compound; space group; theory; V/N [Å3/atom]; measured
CaBiBr2; R-3m; r²SCAN+rVV10; 34.5; -
LiMnRuBr6; P-1; r²SCAN+U+rVV10; 24.8; -
PbAlB2O5F; Cm; r2SCAN; 11.8; -
Tl3MoCl5; Cmcm; r²SCAN+U+rVV10; 28.0; -
PbLuAuSe3; P-1; rev-vdW-DF2; 25.8; -
BaZnH4; P21/m; r2SCAN; 14.0; -
TcOF2; Cc; r2SCAN; 12.9; -
Na3Cr2H9; P-3m1; r2SCAN; 10.4; -
Cs2CaBr4; I4/mmm; r²SCAN+rVV10; 40.3; -
MnFeF4; P2/m; r²SCAN+U; 12.8; -
TlPaSe3; Pnma; r²SCAN+rVV10; 30.3; -
LuO(SH); P4/nmm; r²SCAN+rVV10; 14.7; -
BaSn2As2; P-3m1; r2SCAN; 31.9; -
Bi2Ge2Te5; C2/m; r²SCAN+D4; 32.6; -
β-lead(II) oxide; Pbcm; r2SCAN; 20.5; volume = 19.30 Å³/atom (diffraction)
sodium ferrate(IV); I-4; r2SCAN; 14.2; Na4FeO4 (P-1): volume = 13.48 Å³/atom (diffraction)
PrMg2Zn4; P4/nmm; r2SCAN; 19.2; -
CaAlBO4; P1; r2SCAN; 10.8; CaAlBO4 (Ccc2): volume = 12.89 Å³/atom (diffraction)
K2Co3O5; Pmmn; r²SCAN+U; 13.3; -
Ba2VO4; I4/mmm; HSE06; 15.0; -
PbI2; I41/amd; PBE; 49.6; PbI2 (R-3m): volume = 41.84 Å³/atom (diffraction)
LiCaP; F-43m; LAK; 19.1; -
Sc(OH)2Br; C2/m; r²SCAN+rVV10; 14.5; -
Li2Pd3O7; P-1; r2SCAN; 11.1; -
NaLiGa2Te4; I-4; HSEsol; 31.4; -
P2O2F4; Cc; r²SCAN+D4; 15.3; -
ThMnNiGe2; I-4m2; PBE; 17.8; -
Sm2Au9In3; P-4m2; r2SCAN; 20.2; -
MnOs2O6; C2/m; r²SCAN+U; 11.0; -
Cr5F13; C2/m; HSE06; 13.2; -
Ba2AgFeS4; P21/m; r²SCAN+rVV10; 25.0; -
HfSnO4; P2/c; r2SCAN; 12.1; -